Simulation summary

ZnTi3 (#25), biaxially strained by +0.75% in the (001) plane
functional: GGA-PBE
volume: 16.6 Å³/atom

MoTaSSe3 (#156), biaxially strained by -2% in the (0001) plane
functional: PBE+D3(BJ)
volume: 19.2 Å³/atom

laitakarite (Bi4Se3), biaxially strained by -0.8% in the (0001) plane
functional: GFN1-xTB (tight binding)
volume: 27.3 Å³/atom
measured: unstrained Bi4Se3 (R-3m): volume = 30.08 Å³/atom (diffraction)

TaO2 (Fm-3m), at 6 GPa
functional: LAK
volume: 10.4 Å³/atom
measured: TaO2 (I41/a) at ambient pressure: volume = 11.31 Å³/atom (diffraction)

rock-salt indium monoselenide (#225)
functional: MACE-MPA-0 (machine-learned potential)
volume: 26.5 Å³/atom

Cd6SSe2Te3 (#12)
functional: PET-OMat-S (machine-learned potential)
volume: 25.8 Å³/atom

K2NaMoF6 (Fm-3m)
functional: PET-OMat-S (machine-learned potential)
volume: 16.4 Å³/atom
measured: volume = 15.36 Å³/atom (diffraction)

AlIn2N3 (#119)
functional: PW91
volume: 14.0 Å³/atom

BSbGaAl2As5 (#160)
functional: GGA-PBEsol
volume: 22.4 Å³/atom

MgAgAsS3 (#9)
functional: GGA-PBE
volume: 22.6 Å³/atom

AlScLaN3 (#107)
functional: PET-OMat-S (machine-learned potential)
volume: 13.4 Å³/atom

AlB2-type yttrium diboride (#191)
functional: r²SCAN
volume: 12.1 Å³/atom
measured: volume = 11.98 Å³/atom (diffraction)

Mg5S3Se2 (#119)
functional: r²SCAN
volume: 24.0 Å³/atom

Y3GaO6 (Cmc21), +1% uniaxial strain along [001]
functional: MACE-MPA-0+D3(BJ) (machine-learned potential)
volume: 13.5 Å³/atom

B2 LaAg, biaxially strained by +2% in the (001) plane
functional: GGA-PBE
volume: 28.3 Å³/atom
measured: unstrained LaAg (Pm-3m): volume = 26.58 Å³/atom (diffraction)

beta-platinum dioxide (#58), biaxially strained by +2.4% in the (001) plane
functional: GGA-PBE
volume: 11.4 Å³/atom